Si (space group C2/m), +2% [100] uniaxial strain by DFT (PBEsol) (remark: without LO-TO splitting) -> highest Γ-point phonon frequency 529 cm-1 [experimental value: unstrained Si (diamond cubic, Fd-3m): highest zone-centre phonon = 520 cm⁻¹ (single crystal, micro-Raman)]